Computed values

| Formula | Symmetry | System | Theory | Mean atomic volume [A^3/atom] | expt. |
|---|---|---|---|---|---|
| rhombohedral ordered AlSe<sub>0.5</sub>S<sub>0.5</sub> | R3m, no. 160 | - | r2SCAN+rVV10 | 23.3 | - |
| tetragonal SiO<sub>2</sub> (silicon(IV) oxide) | I4<sub>1</sub>/amd, no. 141 | at 9 GPa | rigid-ion Morse (force field) | 8.7 | SiO2 (P3221) at ambient pressure: volume 12.56 Å³/atom (diffraction) |
| cubic Na<sub>2</sub>PtH<sub>6</sub> (sodium platinum hydride) | Fm-3m, no. 225 | (001) biaxial strain, ε = +1% | PET-OMat-S+D3(BJ) (machine-learned potential) | 10.2 | - |
| rhombohedral ordered Sr<sub>2</sub>Hg<sub>0.5</sub>Cd<sub>0.5</sub>Ge | R-3m, no. 166 | (11-20) biaxial strain, ε = -3% | PBEsol | 27.5 | - |